Computed values

compound, space group, case, theory, remark, result, measured
RbMgCuTe2, I-4m2, -, HSE06, -, cell volume per atom 30.5 Å3/atom, -
Rb2NiCl5, I4mm, -, LDA, doubtful: it includes the strain energy of another functional's geometry, heat of formation -1.46 eV atom⁻¹, -
wurtzite-stannite Cu2HgGeS4, Pmn21, +2.25% (010) biaxial strain, MACE-MPA-0 (machine-learned potential), -, cell volume per atom 21.0 Å3/atom, unstrained Cu2HgGeS4 (I-42m): volume = 19.84 Å³/atom (diffraction)
Ni2Se3, P21/m, -, r2SCAN, -, heat of formation -0.31 eV atom⁻¹, -